| formula | symmetry | system | experimental value | theory | volume [Å³ per atom] |
|---|---|---|---|---|---|
| VNbO4 | I-4m2, no. 119 | - | - | DFT (PBEsol) | 12.0 |
| ordered MgS0.5Se0.5 | P4/mmm, no. 123 | +1.5% uniaxial strain along [110] | - | DFT (PBEsol) | 19.0 |
| Ta5Ge3 | P63/mcm, no. 193 | - | - | DFT (PBEsol) | 16.4 |
| ordered In0.5Ga0.5P | Cm, no. 8 | +1% biaxial strain in the (001) plane | - | PET-OMat-S (machine-learned potential) | 23.8 |
| mercury(II) telluride | F-43m, no. 216 | - | volume = 34.01 Å³/atom (diffraction) | WC | 34.8 |
| MgNiH2 | P4/mmm | +1% biaxial strain in the (001) plane | - | DFT (PBEsol) | 8.4 |
| ordered Cd0.25Zn0.75S | Amm2, no. 38 | - | - | PBE+D4 | 22.1 |
| SrCo2ZrO6 | P4/mmm, no. 123 | at 6 GPa | - | DFT (PBEsol) | 9.8 |
| wurtzite indium mononitride | - | +1.5% biaxial strain in the (0001) plane | unstrained InN (P63mc): volume = 15.39 Å³/atom (diffraction) | MACE-MPA-0 (machine-learned potential) | 16.5 |
| TaW2N3 | Amm2, no. 38 | -1.5% biaxial strain in the (100) plane | - | MACE-MPA-0 (machine-learned potential) | 10.0 |
| ordered Sn0.25Si0.75O2 | Cmmm, no. 65 | - | - | PET-OMAD-S (machine-learned potential) | 8.9 |
| ordered Hf0.25Ti0.75O2 | Immm, no. 71 | - | - | DFT (PBE) | 11.2 |
| Zr3WMo2N6 | P3m1 | at 15 GPa | - | DFT (r2SCAN) | 10.7 |
| divanadium pentoxide | I4/mmm, no. 139 | at 16 GPa | V2O5 (Pmmn) at ambient pressure: volume = 12.80 Å³/atom (292 K, diffraction) | DFT (PBEsol) | 13.6 |
| 2H-tungsten(IV) selenide | - | - | volume = 20.26 Å³/atom (diffraction) | PBE+D3(BJ) | 19.9 |
| ordered Sn0.5Ge0.5Si2N4 | Pm, no. 6 | +2.4% uniaxial strain along [100] | - | PET-OMAD-S (machine-learned potential) | 11.8 |
| BeGeS3 | R3m, no. 160 | -2.4% biaxial strain in the (0001) plane | - | DFT-LDA | 16.9 |
| Cu3AgBr4 | P-43m, no. 215 | +1% biaxial strain in the (001) plane | - | CHGNet 0.3.0+D3(BJ) (machine-learned potential) | 23.7 |
| Li4GeO4 | P-1 | +2% biaxial strain in the (001) plane | unstrained Li4GeO4 (Cmcm): volume = 9.60 Å³/atom (diffraction) | PET-OMat-S (machine-learned potential) | 10.4 |
| Y3TlZnP4 | P-43m, no. 215 | at 1 GPa | - | DFT (r2SCAN) | 29.5 |
| Nb2CN | C2/m, no. 12 | -4.5% biaxial strain in the (001) plane | - | PET-OMat-S (machine-learned potential) | 10.7 |
| TaSi5C6 | P3m1, no. 156 | -0.8% biaxial strain in the (11-20) plane | - | GFN1-xTB (tight binding) | 11.6 |
| Li7TaO6 | R3, no. 146 | +1% biaxial strain in the (0001) plane | - | MACE-MPA-0 (machine-learned potential) | 9.7 |
| ordered Hf0.5Zr0.5Cl2F2 | P2, no. 3 | - | - | SevenNet-l3i5+D3(BJ) (machine-learned potential) | 22.3 |